Relaxed structures from a DFT study of Co on Ge's site in GeO2 (P3121)

They can include metastable forms and reference structures, such as a clean host or a free molecule. Learned potentials proposed many of the starting structures, and made any amorphous part.

A periodic cell (24 Ge and 48 O atoms), relaxed in HSE06 with forces of up to 0.17 eV/Å left:
72
Lattice="-4.9875 -8.6387 0 -9.9751 0 0 0 0 -11.3487" pbc="T T T"
Ge -13.59 -6.287 -11.328
Ge -8.611 -6.274 -11.342
Ge -6.107 -1.952 -11.344
Ge -1.131 -1.959 -11.337
O -9.231 -4.736 -10.829
O -4.24 -4.746 -10.82
O -6.721 -0.415 -10.817
O -1.745 -0.422 -10.814
O -13.717 -7.346 -9.953
O -8.736 -7.331 -9.964
O -11.247 -3.029 -9.969
O -6.238 -3.013 -9.969
Ge -10.219 -4.33 -9.453
Ge -5.222 -4.322 -9.449
Ge -7.71 -0.014 -9.437
Ge -2.734 0 -9.444
O -11.23 -5.643 -8.933
O -6.252 -5.617 -8.925
O -8.729 -1.319 -8.923
O -3.756 -1.304 -8.927
O -11.7 -8.239 -8.068
O -6.735 -8.221 -8.071
O -9.228 -3.913 -8.082
O -4.225 -3.91 -8.081
Ge -11.09 -6.696 -7.553
Ge -6.111 -6.685 -7.556
Ge -8.603 -2.385 -7.554
Ge -3.621 -2.37 -7.556
O -9.45 -6.919 -7.027
O -4.469 -6.927 -7.045
O -6.968 -2.631 -7.032
O -1.983 -2.599 -7.031
O -11.949 -6.047 -6.184
O -6.958 -6.03 -6.179
O -9.458 -1.734 -6.182
O -4.48 -1.72 -6.188
Ge -13.59 -6.278 -5.671
Ge -8.599 -6.259 -5.658
Ge -11.099 -1.955 -5.66
Ge -6.118 -1.964 -5.664
O -4.234 -4.739 -5.157
O -9.212 -4.72 -5.146
O -6.744 -0.427 -5.149
O -1.727 -0.412 -5.141
O -13.732 -7.337 -4.294
O -8.727 -7.325 -4.284
O -11.239 -3.023 -4.29
O -6.243 -3.023 -4.287
Ge -7.712 -8.637 -3.774
Ge -10.206 -4.319 -3.774
Ge -5.217 -4.33 -3.778
Ge -7.728 -0.007 -3.775
O -11.222 -5.634 -3.262
O -6.229 -5.641 -3.26
O -8.752 -1.309 -3.251
O -3.746 -1.308 -3.269
O -11.726 -8.23 -2.404
O -6.73 -8.232 -2.392
O -9.226 -3.907 -2.394
O -4.227 -3.913 -2.41
Ge -11.105 -6.694 -1.885
Ge -6.109 -6.693 -1.877
Ge -8.61 -2.369 -1.875
Ge -3.616 -2.373 -1.895
O -9.469 -6.941 -1.354
O -6.967 -2.598 -1.364
O -1.977 -2.605 -1.368
O -4.475 -6.939 -1.341
O -11.962 -6.034 -0.517
O -6.977 -6.028 -0.523
O -9.464 -1.721 -0.501
O -4.469 -1.721 -0.524

A periodic cell (1 Co, 23 Ge and 48 O atoms, charge +4, net moment 1 μB), relaxed in HSE06 with forces of up to 0.17 eV/Å left:
72
Lattice="-4.9875 -8.6387 0 -9.9751 0 0 0 0 -11.3487" pbc="T T T"
Ge -8.579 -6.277 -11.33
Ge -11.06 -1.978 -11.245
O -6.579 -0.248 -10.969
O -9.23 -4.742 -10.839
O -1.784 -0.451 -10.808
O -4.08 -4.639 -10.744
Co -11.712 -7.365 -10.241
O -13.819 -7.626 -9.996
O -8.854 -7.376 -9.994
O -6.27 -2.942 -9.969
O -11.104 -2.973 -9.799
O -14.189 -8.612 -9.451
Ge -5.259 -4.275 -9.477
Ge -10.145 -4.349 -9.43
Ge -2.796 -0.024 -9.448
O -11.167 -5.823 -9.06
O -6.227 -5.653 -9.05
O -3.841 -1.303 -8.937
O -11.713 -8.185 -8.286
O -6.787 -8.197 -8.096
O -4.309 -3.924 -8.072
O -9.195 -4.265 -7.98
Ge -6.128 -6.663 -7.629
Ge -3.696 -2.381 -7.575
Ge -11.08 -6.686 -7.462
O -4.48 -6.88 -7.103
O -9.482 -7.035 -6.96
O -2.062 -2.643 -7.048
Ge -8.687 -3.361 -6.602
O -7.007 -3.046 -6.612
O -12.001 -5.985 -6.217
O -6.979 -6.001 -6.242
O -9.54 -1.944 -6.152
O -4.542 -1.693 -6.218
Ge -3.677 -6.276 -5.685
Ge -1.252 -1.969 -5.682
Ge -8.544 -6.384 -5.646
Ge -6.073 -2.03 -5.512
O -9.153 -4.669 -5.26
O -6.814 -0.494 -5.202
O -1.779 -0.397 -5.185
O -4.213 -4.734 -5.077
O -13.754 -7.342 -4.322
O -11.329 -3.044 -4.296
O -8.714 -7.319 -4.208
O -5.987 -2.9 -3.985
Ge -10.214 -4.234 -3.766
Ge -2.72 -0.055 -3.766
Ge -7.766 -0.03 -3.816
Ge -5.197 -4.4 -3.704
O -11.134 -5.648 -3.365
O -3.658 -1.44 -3.264
O -8.777 -1.32 -3.25
O -6.328 -5.606 -3.235
O -11.709 -8.24 -2.478
O -6.728 -8.306 -2.382
O -9.179 -3.901 -2.434
O -4.062 -4.098 -2.195
Ge -11.018 -6.736 -2.017
Ge -6.189 -6.741 -1.91
Ge -8.606 -2.347 -1.857
Ge -3.51 -2.347 -1.808
O -4.499 -6.786 -1.455
O -9.476 -6.977 -1.31
O -6.965 -2.575 -1.339
O -1.951 -2.78 -1.201
Ge -3.685 -5.394 -0.868
O -12.019 -6.073 -0.619
O -6.951 -6.071 -0.502
O -9.442 -1.726 -0.46
O -4.44 -1.724 -0.507
Ge -6.089 -1.922 -0.007

A periodic cell (1 Co, 23 Ge and 48 O atoms, charge +3, net moment 2 μB), relaxed in HSE06 with forces of up to 0.12 eV/Å left:
72
Lattice="-4.9875 -8.6387 0 -9.9751 0 0 0 0 -11.3487" pbc="T T T"
Ge -11.064 -2.084 -11.248
O -6.539 -0.273 -11.035
O -9.212 -4.817 -10.778
O -4.133 -4.587 -10.803
O -1.783 -0.553 -10.792
O -8.937 -7.539 -10.074
O -6.298 -2.953 -10.006
O -11.197 -3.135 -9.855
O -13.675 -7.493 -9.848
Co -10.899 -8.014 -9.693
O -14.235 -8.509 -9.586
Ge -5.288 -4.279 -9.521
Ge -10.208 -4.479 -9.397
Ge -2.761 -0.096 -9.445
O -6.264 -5.647 -9.067
O -11.085 -5.969 -8.971
O -3.888 -1.297 -8.916
O -6.859 -8.158 -8.082
O -4.357 -3.93 -8.092
O -11.473 -8.323 -8.043
O -9.2 -4.198 -8.01
Ge -6.14 -6.637 -7.641
Ge -3.749 -2.401 -7.564
Ge -11.132 -6.778 -7.334
O -4.516 -6.881 -7.09
O -2.096 -2.617 -7.076
O -9.483 -6.935 -6.839
O -7.026 -2.953 -6.681
Ge -8.698 -3.299 -6.649
O -12.067 -5.934 -6.182
O -6.945 -5.94 -6.241
O -9.572 -1.899 -6.174
O -4.551 -1.71 -6.185
Ge -3.735 -6.258 -5.676
Ge -1.28 -1.955 -5.705
Ge -8.5 -6.295 -5.595
Ge -6.119 -1.98 -5.531
O -9.084 -4.564 -5.258
O -6.852 -0.452 -5.176
O -1.804 -0.385 -5.205
O -4.288 -4.721 -5.064
O -13.842 -7.341 -4.323
O -11.35 -3.04 -4.325
O -8.618 -7.236 -4.156
O -6.089 -2.887 -4.024
Ge -10.216 -4.223 -3.807
Ge -7.83 -0.004 -3.8
Ge -2.705 -0.029 -3.765
Ge -5.266 -4.36 -3.693
O -11.012 -5.727 -3.547
O -3.686 -1.389 -3.276
O -6.378 -5.568 -3.17
O -8.83 -1.303 -3.227
O -11.784 -8.184 -2.479
O -6.673 -8.325 -2.398
O -9.216 -3.902 -2.445
O -4.121 -4.054 -2.24
Ge -11.073 -6.671 -2.076
Ge -6.184 -6.752 -1.889
Ge -8.62 -2.362 -1.859
Ge -3.528 -2.335 -1.841
O -9.521 -6.977 -1.378
O -4.499 -6.764 -1.45
O -6.969 -2.61 -1.393
O -1.941 -2.737 -1.291
O -11.97 -5.725 -0.887
Ge -3.675 -5.359 -0.9
O -4.442 -1.772 -0.513
O -6.991 -6.208 -0.45
O -9.437 -1.828 -0.422
Ge -8.653 -6.331 -0.029
Ge -6.122 -1.922 -0.05

A periodic cell (1 Co, 23 Ge and 48 O atoms, charge +1, net moment 6 μB), relaxed in HSE06 with forces of up to 0.39 eV/Å left:
72
Lattice="-4.9875 -8.6387 0 -9.9751 0 0 0 0 -11.3487" pbc="T T T"
Ge -11.092 -1.944 -11.344
O -9.231 -4.739 -10.847
O -4.243 -4.666 -10.832
O -6.687 -0.423 -10.789
O -1.728 -0.407 -10.826
O -13.766 -7.299 -10.066
O -8.754 -7.347 -9.981
O -11.233 -3.007 -9.968
O -6.257 -3.006 -9.959
Ge -10.217 -4.322 -9.482
Co -7.873 -0.01 -9.461
Ge -2.727 0 -9.459
Ge -5.229 -4.315 -9.433
O -11.243 -5.633 -8.958
O -6.244 -5.631 -8.947
O -3.763 -1.294 -8.935
O -8.784 -1.333 -8.847
O -11.672 -8.218 -8.127
O -6.716 -8.231 -8.091
O -9.233 -3.971 -8.082
O -4.245 -3.899 -8.067
Ge -6.105 -6.695 -7.572
Ge -3.626 -2.357 -7.559
Ge -11.042 -6.606 -7.545
Ge -8.629 -2.46 -7.494
O -4.449 -6.916 -7.078
O -9.425 -6.915 -7.047
O -6.976 -2.635 -7.019
O -1.993 -2.614 -7.033
O -11.959 -6.08 -6.185
O -6.938 -6.043 -6.189
O -9.478 -1.748 -6.162
O -4.492 -1.69 -6.203
Ge -8.573 -6.263 -5.657
Ge -3.642 -6.274 -5.672
Ge -6.116 -1.956 -5.656
Ge -1.153 -1.959 -5.655
O -9.217 -4.725 -5.172
O -4.227 -4.727 -5.155
O -6.765 -0.417 -5.171
O -1.75 -0.41 -5.158
O -13.753 -7.339 -4.307
O -8.744 -7.328 -4.296
O -11.25 -3.027 -4.287
O -6.235 -3.003 -4.275
Ge -7.723 -8.636 -3.784
Ge -10.203 -4.318 -3.789
Ge -5.216 -4.317 -3.778
Ge -7.739 0.001 -3.783
O -11.219 -5.635 -3.293
O -6.259 -5.611 -3.278
O -8.762 -1.3 -3.259
O -3.752 -1.31 -3.273
O -11.752 -8.219 -2.396
O -6.739 -8.224 -2.409
O -9.213 -3.91 -2.412
O -4.23 -3.91 -2.396
Ge -11.101 -6.682 -1.911
Ge -6.138 -6.678 -1.909
Ge -8.626 -2.365 -1.894
Ge -3.583 -2.373 -1.91
O -9.478 -6.949 -1.363
O -4.488 -6.892 -1.401
O -6.969 -2.563 -1.38
O -1.949 -2.599 -1.377
O -11.961 -6.003 -0.548
O -6.979 -6.026 -0.53
O -9.436 -1.726 -0.488
O -4.436 -1.72 -0.521
Ge -3.639 -6.176 -0.073
Ge -8.613 -6.282 -0.008
Ge -6.053 -2.031 -0.021

A periodic cell (1 Co, 23 Ge and 48 O atoms, charge +3, net moment 2 μB), relaxed in DD-RSH-CAM with forces of up to 0.22 eV/Å left:
72
Lattice="-4.9875 -8.6387 0 -9.9751 0 0 0 0 -11.3487" pbc="T T T"
Ge -11.071 -2.077 -11.257
O -6.48 -0.264 -11.027
O -4.157 -4.631 -10.823
O -1.771 -0.572 -10.76
O -9.2 -4.849 -10.746
O -8.933 -7.553 -10.124
O -6.246 -2.931 -10.07
O -11.171 -3.158 -9.908
Co -10.849 -7.995 -9.698
O -13.871 -8.377 -9.57
Ge -5.267 -4.233 -9.55
Ge -2.744 -0.06 -9.458
Ge -10.192 -4.464 -9.404
O -6.237 -5.561 -9.051
O -11.032 -5.95 -8.973
O -9.259 -0.672 -8.979
O -3.843 -1.239 -8.892
O -4.338 -3.849 -8.157
O -11.407 -8.271 -8.051
O -6.871 -8.043 -8.146
O -9.237 -4.124 -8.013
Ge -6.145 -6.565 -7.661
Ge -3.75 -2.358 -7.575
Ge -11.117 -6.747 -7.354
O -4.551 -6.805 -7.095
O -2.133 -2.575 -7.046
O -9.492 -6.822 -6.842
Ge -8.723 -3.297 -6.631
O -7.07 -2.964 -6.608
O -6.966 -5.936 -6.265
O -12.087 -5.966 -6.217
O -4.596 -1.731 -6.224
O -9.613 -1.94 -6.143
Ge -3.728 -6.262 -5.697
Ge -1.3 -1.955 -5.69
Ge -8.497 -6.262 -5.606
Ge -6.121 -2.001 -5.523
O -9.086 -4.552 -5.264
O -1.829 -0.413 -5.19
O -6.839 -0.5 -5.143
O -4.265 -4.767 -5.029
O -13.804 -7.366 -4.39
O -11.327 -3.037 -4.337
O -8.599 -7.225 -4.204
O -6.007 -2.888 -4.037
Ge -12.794 -8.628 -3.816
Ge -10.189 -4.188 -3.823
Ge -2.711 -0.003 -3.78
Ge -5.234 -4.357 -3.695
O -10.958 -5.676 -3.546
O -3.653 -1.356 -3.263
O -6.353 -5.523 -3.159
O -8.791 -1.251 -3.204
O -11.776 -8.103 -2.537
O -9.201 -3.825 -2.492
O -6.696 -8.25 -2.445
O -4.111 -4.025 -2.251
Ge -11.081 -6.616 -2.106
Ge -6.203 -6.713 -1.909
Ge -8.623 -2.316 -1.868
Ge -3.522 -2.317 -1.86
O -4.541 -6.685 -1.485
O -9.567 -6.911 -1.368
O -6.997 -2.534 -1.386
O -1.965 -2.687 -1.281
O -12.012 -5.698 -0.96
Ge -3.692 -5.32 -0.938
O -4.454 -1.8 -0.556
O -7.031 -6.224 -0.486
O -9.479 -1.827 -0.464
Ge -6.11 -1.884 -0.078
Ge -8.664 -6.324 -0.047
